Calculated properties

Q: What does PBEsol give for ThCr2Si2-type BaCu2S2 (-3% equibiaxial strain in (001))?
A: The a-axis length is 3.724 angstrom, the c is 12.75 angstrom, the crystallographic density Dx is 6.170 g/cm3, the average nearest-neighbor distance ⟨dNN⟩ is 2.513 angstrom, the shortest Ba–X distance (X in the first shell) is 3.164 angstrom and the longest Ba bond length in the first coordination shell is 3.164 angstrom.
When unstrained BaCu2S2 (I4/mmm) is measured, a = 3.91 Å.

Task: estimate the PBEsol result for ordered Mg0.5Hg0.5S in P-4m2 (-1% equibiaxial strain in (001)).
Answer: a-axis length 4.072 angstrom, c 5.742 angstrom, crystallographic density Dx 5.041 g/cm3, average nearest-neighbor distance ⟨dNN⟩ 2.467 angstrom, shortest Hg–X distance (X in the first shell) 2.541 angstrom and longest Hg bond length in the first coordination shell 2.541 angstrom

Q: What does PBEsol give for HfZr2CN2 in I4mm?
A: The a-axis length is 3.227 angstrom, the c is 13.79 angstrom, the crystallographic density Dx is 9.276 g/cm3 and the average nearest-neighbor distance ⟨dNN⟩ is 2.267 angstrom.

Q: What does PBEsol give for RuO2 in P4_2/mnm (-0.5% strain applied along the [001] axis)?
A: The a-axis length is 4.475 angstrom, the c is 3.076 angstrom, the crystallographic density Dx is 7.175 g/cm3, the average nearest-neighbor distance ⟨dNN⟩ is 1.934 angstrom, the shortest O–X distance (X in the first shell) is 1.934 angstrom and the longest O bond length in the first coordination shell is 1.970 angstrom.
In the lab, unstrained RuO2 (rutile, P42/mnm) shows a density of 6.97 g/cm³. In the lab, unstrained RuO2 (tetragonal, P42/mnm) shows a = 4.49, c = 3.11 Å.

Q: What does PBEsol give for ordered Mg0.5Zn0.5Te in P-4m2?
A: The a-axis length is 4.398 angstrom, the c is 6.317 angstrom, the crystallographic density Dx is 4.687 g/cm3, the average nearest-neighbor distance ⟨dNN⟩ is 2.679 angstrom, the shortest Mg–X distance (X in the first shell) is 2.768 angstrom and the longest Mg bond length in the first coordination shell is 2.768 angstrom.

Q: What does PBEsol give for fluorite CdF2 in Fm-3m?
A: The a-axis length is 5.377 angstrom, the crystallographic density Dx is 6.428 g/cm3, the average nearest-neighbor distance ⟨dNN⟩ is 2.328 angstrom, the shortest Cd–X distance (X in the first shell) is 2.328 angstrom and the longest Cd bond length in the first coordination shell is 2.328 angstrom.
In the lab, it shows a = 5.41 Å (CaF2 type) and a density of 6.382 g/cm³ (293 K, given as specific gravity).

Task: estimate the PBEsol result for Hf2CN in R-3m.
Answer: a-axis length 3.224 angstrom, c 15.79 angstrom, crystallographic density Dx 13.43 g/cm3 and average nearest-neighbor distance ⟨dNN⟩ 2.274 angstrom

Q: What does PBEsol give for AlB2-type HfB2 (-0.8% strain applied along the [0001] axis)?
A: The a-axis length is 3.132 angstrom, the c is 3.420 angstrom, the crystallographic density Dx is 11.44 g/cm3, the average nearest-neighbor distance ⟨dNN⟩ is 2.035 angstrom, the shortest B–X distance (X in the first shell) is 1.808 angstrom and the longest B bond length in the first coordination shell is 1.808 angstrom.
Experiment gives unstrained HfB2 (P6/mmm) a = 3.142, c = 3.476 Å. Experiment gives unstrained HfB2 (hexagonal, P6/mmm) a density of 11.2 g/cm³ (theoretical density).

Q: What does PBEsol give for NaTlO2 in R-3m (-1% biaxial strain in the (0001) plane)?
A: The a-axis length is 3.334 angstrom, the c is 16.61 angstrom, the crystallographic density Dx is 8.083 g/cm3, the average nearest-neighbor distance ⟨dNN⟩ is 2.336 angstrom, the shortest Na–X distance (X in the first shell) is 2.448 angstrom and the longest Na bond length in the first coordination shell is 2.448 angstrom.
Measurements on unstrained NaTlO2 (CsCl2I type, R-3m) find a = 3.351, c = 16.52 Å.

Q: What does PBEsol give for Be in P6_3/mmc (at 3 gigapascals)?
A: The a-axis length is 2.237 angstrom, the c is 3.542 angstrom, the crystallographic density Dx is 1.950 g/cm3, the average nearest-neighbor distance ⟨dNN⟩ is 2.192 angstrom, the shortest Be–X distance (X in the first shell) is 2.192 angstrom and the longest Be bond length in the first coordination shell is 2.237 angstrom.
In the lab, Be (HCP, P63/mmc) at ambient pressure shows a density of 1.85 g/cm³ (298 K). In the lab, Be (hexagonal, P63/mmc) at ambient pressure shows a = 2.27, c = 3.59 Å.

Task: estimate the PBEsol result for ScAuGe in P6_3mc (at 10 gigapascals).
Answer: a-axis length 4.232 angstrom, c 6.527 angstrom, crystallographic density Dx 10.32 g/cm3, average nearest-neighbor distance ⟨dNN⟩ 2.603 angstrom, shortest Au–X distance (X in the first shell) 2.515 angstrom and longest Au bond length in the first coordination shell 2.778 angstrom
Measurements on ScAuGe (P63mc) at ambient pressure find a = 4.308, c = 6.846 Å (diffraction).

Q: What does PBEsol give for rutile MgF2 (-1% strain applied along the [001] axis)?
A: The a-axis length is 4.654 angstrom, the c is 3.033 angstrom, the crystallographic density Dx is 3.149 g/cm3, the average nearest-neighbor distance ⟨dNN⟩ is 1.994 angstrom, the shortest F–X distance (X in the first shell) is 1.994 angstrom and the longest F bond length in the first coordination shell is 1.996 angstrom.
Experimentally, unstrained MgF2 (sellaite, P42/mnm) has a density of 3.18 g/cm³. Experimentally, unstrained MgF2 (sellaite, rutile type, P42/mnm) has a = 4.621, c = 3.05 Å (291 K, X-ray diffraction).